{"compound": "demicheleite-(Br) (BiSBr)", "method": "rVV10", "atomic volume [Å³ per atom]": 28.2, "experiment": "volume 26.00 Å³/atom (diffraction)"}